DFT results

Formula & Space group & System & Theory & Remark & Result & measured \\
\hline
GaNbO4 & No. 12 & - & B1WC & - & computed lowest direct band-gap energy E_dir 5.305 eV & - \\
MgAl2O4 spinel & - & +1.5% axial strain along [111] at fixed cross-section & DSH & - & computed lowest direct band-gap energy E_dir 8.821 eV; optical transition energy (median) 16.68 eV & - \\
Mg2SnSiN4 & No. 82 & +2% [001] uniaxial strain & HSE06@PBE & - & computed lowest direct band-gap energy E_dir 3.623 eV & - \\
Si2HCl5 & P21/c & - & PBE0 & - & computed lowest direct band-gap energy E_dir 6.924 eV & - \\
ZrPtS4 & No. 10 & -1% [001] uniaxial strain & HSE06+D3 & - & computed lowest direct band-gap energy E_dir 1.832 eV; strain energy 0.650 meV atom⁻¹; uniaxial normal stress (compression negative) -0.908 GPa & - \\
Zr3Pt4Sb4 & No. 121 & - & DFT-LDA & - & computed lowest direct band-gap energy E_dir 1.477 eV & - \\
AlGaNb2O8 & No. 8 & - & GLLB-SC & - & computed lowest direct band-gap energy E_dir 6.273 eV & - \\
Cs2I3Br & No. 12 & - & PBEsol+D3(BJ) & - & computed lowest direct band-gap energy E_dir 1.231 eV & - \\
Ti2PdS6 & No. 2 & - & SCAN0 & - & computed lowest direct band-gap energy E_dir 2.199 eV & - \\
Na2MgZnF6 & R3 & - & HSE06 hybrid DFT & - & computed lowest direct band-gap energy E_dir 7.361 eV & - \\
Rb2SBr4 & No. 139 & +4.5% [100]/[001] shear strain & PBEsol0 & - & computed lowest direct band-gap energy E_dir 3.870 eV & - \\
Al8PAs5Sb2 & R3m & -0.5% biaxial strain in the (11-20) plane & HSE06 hybrid DFT & - & computed lowest direct band-gap energy E_dir 1.472 eV; strain energy 0.485 meV atom⁻¹; average in-plane stress (σ_xx + σ_yy)/2 (tensile > 0) -0.774 GPa & - \\
SnZnTe2 & P63mc & - & GW (G₀W₀@r2SCAN) & - & computed lowest direct band-gap energy E_dir 0.969 eV & - \\
Mg4CdSnS6 & No. 10 & - & SCAN0 & - & computed lowest direct band-gap energy E_dir 3.641 eV & - \\
RbLiMoO4 & No. 173 & - & AM05 & - & computed lowest direct band-gap energy E_dir 4.409 eV & - \\
PbSnO3 & No. 12 & under 6 GPa & HSE06 hybrid DFT & - & computed lowest direct band-gap energy E_dir 2.904 eV & PbSnO3 (Fd-3m) at ambient pressure: band gap = 2.8 eV (powder, UV-vis diffuse reflectance) \\
ilmenite-type LiNbO3 & R-3 & - & HSE06 hybrid DFT & - & computed lowest direct band-gap energy E_dir 5.618 eV; directionally averaged hole effective mass (harmonic mean) 1.676 mₑ & LiNbO3 (R3c): smallest direct gap = 4.3 eV (single crystal, 298 K, direct transition) \\
AlGaTe2 & No. 8 & -1.5% equibiaxial strain in (001) & DD-r2SCANH & - & computed lowest direct band-gap energy E_dir 2.503 eV & - \\
LaAuSTe & R-3m & - & HSE06+D3(BJ) & doubtful & computed lowest direct band-gap energy E_dir 0.303 eV & - \\
anti-Ruddlesden–Popper Ca4Bi2O & - & - & TPSSh & - & computed lowest direct band-gap energy E_dir 1.702 eV & - \\
Bi2O3 & No. 114 & +1% [110] uniaxial strain & HSEsol & - & computed lowest direct band-gap energy E_dir 2.747 eV & unstrained Bi2O3 (β, tetragonal, P-421c): band gap = 2.58 eV \\
RaCaScBiO6 & No. 216 & - & RS-DDH & - & computed lowest direct band-gap energy E_dir 4.062 eV & - \\
Ba2CaO3 & P-3m1 & - & r2SCAN0 & - & computed lowest direct band-gap energy E_dir 4.794 eV & - \\
Ga3AlBP5 & No. 160 & - & r2SCANh & - & computed lowest direct band-gap energy E_dir 1.576 eV & - \\
MgGeAl2In2O8 & Cm & - & HSE06 hybrid DFT & - & computed lowest direct band-gap energy E_dir 3.843 eV & - \\
Cd3Hg2Zn3S8 & No. 156 & - & r2SCANh & - & computed lowest direct band-gap energy E_dir 1.573 eV & - \\
SnSeO & No. 144 & -0.5% equibiaxial strain in (0001) & B1WC & - & computed lowest direct band-gap energy E_dir 2.308 eV & - \\
BaAl2TiO6 & No. 148 & - & DD-r2SCANH & - & computed lowest direct band-gap energy E_dir 6.393 eV; optical transition energy (median) 12.50 eV & - \\
C48H20Cl4 & No. 2 & under 2 GPa & HSE06+D3(BJ) & - & computed lowest direct band-gap energy E_dir 2.712 eV & - \\
NaAlTe2 & No. 122 & in the unit cell of AgAlTe2 & MN12-SX & - & computed lowest direct band-gap energy E_dir 3.257 eV & - \\
K2Ti4O9 & No. 12 & +1.2% [010] uniaxial strain & DD-RSH-CAM & - & computed lowest direct band-gap energy E_dir 6.683 eV & unstrained K2Ti4O9 (C2/m): band gap = 3.54 eV (optical absorption edge) \\
KSrAs & P4/nmm & on the lattice of KSrSb & DD-RSH-CAM & - & computed lowest direct band-gap energy E_dir 1.371 eV; optical transition energy (median) 3.715 eV & - \\